DFT results

crystal	symmetry	theory	remark	result	experimental value
perovskite NdScO3	-	HSE	4f levels left out	theoretical Eg (direct) 6.15 eV; bandgap calculated with spin–orbit coupling (SOC) 6.13 eV	NdScO3 (Pnma): band gap = 5.52 eV (film, ellipsometry)
orthorhombic YSBr	Pmmn, no. 59	HSE	-	theoretical Eg (direct) 3.88 eV	-
Zn2GeS4	I-4	HSE	-	theoretical Eg (direct) 3.11 eV; bandgap calculated with spin–orbit coupling (SOC) 3.08 eV	-
tetragonal Cr2GeO6	P42/mnm, no. 136	HSE	-	theoretical Eg (direct) 0.88 eV	-
tetragonal Ga2SnTe	I-42d, no. 122	HSE	-	theoretical Eg (direct) 0.69 eV	-
triclinic La4Se7S	P1, no. 1	HSE	-	theoretical Eg (direct) 1.31 eV	-
tetragonal Sr5Cu2N4	P4/ncc, no. 130	HSE	-	theoretical Eg (direct) 0.77 eV; bandgap calculated with spin–orbit coupling (SOC) 0.75 eV	-
Sc3Ga5O12	Cm	r²SCAN	-	theoretical Eg (direct) 3.73 eV	-